- LaCuOSe in P4/nmm, (110) biaxial strain, ε = -2%: PBE computed minimum vertical band gap 1.537 eV [experimental value: unstrained LaCuOSe (P4/nmm): band gap 2.8 eV (powder, diffuse reflectance absorption edge)]
- SbVS₄ in P6₃/mmc, in the unit cell of SbVSe₄: PBE+D3(BJ) magnetization M 0.16 Bohr magnetons per atom
- HgBa₂CuO₄ in P4/mmm, (001) biaxial strain, ε = +1.5%: MACE-MPA-0 (machine-learned potential) elastic strain energy 3.762 meV per atom, average of the two in-plane principal stresses (tension taken as positive) 2.061 GPa
- ordered Zr₀.₈Hf₀.₂O₂ in R3̄m, (0001) in-plane biaxial strain of +2%, no out-of-plane cell relaxation: PBEsol hole effective mass (harmonic mean over directions) 0.713 m0, elastic strain energy 14.26 meV per atom, average of the two in-plane principal stresses (tension taken as positive) 10.10 GPa
- MgMn₂S₄ in Fd3̄m, -1.5% uniaxial deformation along [110]: LDA mean atomic volume 16.5 Å^3/atom
- ordered Mg₀.₅Zn₀.₅O in P3m1: LDA VRH shear modulus G 44.74 GPa, polycrystalline Young's modulus (Hill) 121.8 GPa, C11 217.2 GPa, C12 127.3 GPa, C13 111.3 GPa
- rock-salt HgS in Fm-3m, on the lattice of CdS: PBEsol bulk modulus B 97 GPa [experimental value: unstrained HgS (phase not stated): bulk modulus 68.6 GPa]
- AuBr, sheet, +1% biaxial strain in its plane: r2SCAN electron affinity χ 3.10 eV
- NbTiSe₃Te in P3m1: r2SCAN+rVV10 length of lattice vector a 3.536 Å, lattice constant c 12.93 Å, mass per unit volume 5.994 g/cm^3, mean distance to the closest neighbouring atom 2.622 Å, minimum first-shell coordination distance d_min of Nb 2.587 Å, longest Nb–X distance (X = first-shell neighbor) 2.803 Å
- In in I4₁/amd: LDA mass per unit volume 7.471 g/cm^3, mean distance to the closest neighbouring atom 3.000 Å, length of lattice vector a 5.805 Å, lattice constant c 3.030 Å, In-site bond length averaged over the 6 nearest neighbours 3.010 Å [experimental value: In (face-centred tetragonal, I4/mmm): density 7.3 g/cm³ (293.2 K)]
- Cu₂PH in P6̄m2, at 6 GPa: PBEsol electronic DOS in a window of about ±0.2 eV centered on the Fermi energy 0.341 states/eV per atom, avg. Fermi velocity v_F 6.739 10⁵ m/s
- TiP in Fm-3m, started as C2/m: LDA computed energy gap 0.00 eV